{"formula": "AlGe", "sg": "P-1", "xc": "r2SCAN", "mean density of states in a window of roughly ±0.2 eV centred on E_F [states/eV per atom]": 0.018}
{"formula": "ZrSnS3Te", "sg": "P3m1", "xc": "rVV10", "mean density of states in a window of roughly ±0.2 eV centred on E_F [states/eV per atom]": 0.162}
{"formula": "Sr2Ni3", "sg": "Immm", "xc": "optB86b-vdW", "mean density of states in a window of roughly ±0.2 eV centred on E_F [states/eV per atom]": 0.652}
{"formula": "CdCoNiPb", "sg": "F-43m", "case": "in the CdRhNiPb lattice", "xc": "r2SCAN-L", "mean density of states in a window of roughly ±0.2 eV centred on E_F [states/eV per atom]": 0.416, "Fermi velocity averaged over the Fermi surface [10⁵ m/s]": 5.289, "spin polarisation in the vicinity of the Fermi level [%]": -17.98, "largest on-site spin moment [Bohr magnetons]": 1.464}
{"formula": "FeAu", "sg": "P4/nmm", "xc": "r2SCAN", "mean density of states in a window of roughly ±0.2 eV centred on E_F [states/eV per atom]": 0.652, "Fermi velocity averaged over the Fermi surface [10⁵ m/s]": 4.656, "spin polarisation in the vicinity of the Fermi level [%]": -56.79, "largest on-site spin moment [Bohr magnetons]": 3.046, "experiment": "FeAu (P4/mmm): ordered moment 2.5 μB (film, for Fe)"}
{"formula": "TaZnGe2", "sg": "P4/mmm", "xc": "rev-vdW-DF2", "mean density of states in a window of roughly ±0.2 eV centred on E_F [states/eV per atom]": 0.453, "Fermi velocity averaged over the Fermi surface [10⁵ m/s]": 7.468}
{"formula": "NiCo2Ga3", "sg": "P4/mmm", "xc": "PBEsol", "mean density of states in a window of roughly ±0.2 eV centred on E_F [states/eV per atom]": 0.525, "G_VRH [GPa]": 65.64, "modulus of elasticity (Hill average) [GPa]": 176.8, "c11 [GPa]": 261.6, "c12 [GPa]": 141.8, "c13 [GPa]": 178.4}
{"formula": "Hf3AgGa2", "sg": "P4/mmm", "xc": "HSE06", "mean density of states in a window of roughly ±0.2 eV centred on E_F [states/eV per atom]": 0.561}
{"formula": "Au7Sn", "sg": "Fm-3m", "xc": "r2SCAN-L", "mean density of states in a window of roughly ±0.2 eV centred on E_F [states/eV per atom]": 0.290}
{"formula": "BaCaZn2Sn2", "sg": "P-3m1", "xc": "PBEsol", "remark": "doubtful: it relaxed to a cell whose proportions differ from the given one's by over 8%", "mean density of states in a window of roughly ±0.2 eV centred on E_F [states/eV per atom]": 0.215, "G_VRH [GPa]": 30.33, "modulus of elasticity (Hill average) [GPa]": 73.69, "c11 [GPa]": 106.2, "c12 [GPa]": 23.17, "c13 [GPa]": 29.00}
{"formula": "YVIr2Al", "sg": "I-4m2", "xc": "r2SCAN+rVV10", "mean density of states in a window of roughly ±0.2 eV centred on E_F [states/eV per atom]": 1.082}
{"formula": "CaRu2P2", "sg": "I4/mmm", "xc": "r2SCAN", "mean density of states in a window of roughly ±0.2 eV centred on E_F [states/eV per atom]": 0.255}
{"formula": "Ir3Ga", "sg": "P4/mmm", "xc": "PBEsol", "mean density of states in a window of roughly ±0.2 eV centred on E_F [states/eV per atom]": 0.831, "Fermi velocity averaged over the Fermi surface [10⁵ m/s]": 4.436, "G_VRH [GPa]": 113.2, "modulus of elasticity (Hill average) [GPa]": 301.4, "c11 [GPa]": 557.8, "c12 [GPa]": 145.5}
{"formula": "RhCu7", "sg": "Fm-3m", "xc": "PBEsol", "mean density of states in a window of roughly ±0.2 eV centred on E_F [states/eV per atom]": 0.466, "G_VRH [GPa]": 58.18, "modulus of elasticity (Hill average) [GPa]": 157.7, "c11 [GPa]": 220.7, "c12 [GPa]": 162.6, "c44 [GPa]": 92.31}
{"formula": "W2Ru", "sg": "Cmmm", "xc": "LDA", "mean density of states in a window of roughly ±0.2 eV centred on E_F [states/eV per atom]": 0.811}
{"formula": "D03-ordered Fe3Al", "case": "+2% biaxial strain parallel to (001)", "xc": "LDA", "mean density of states in a window of roughly ±0.2 eV centred on E_F [states/eV per atom]": 1.359, "Fermi velocity averaged over the Fermi surface [10⁵ m/s]": 1.528, "spin polarisation in the vicinity of the Fermi level [%]": 38.28}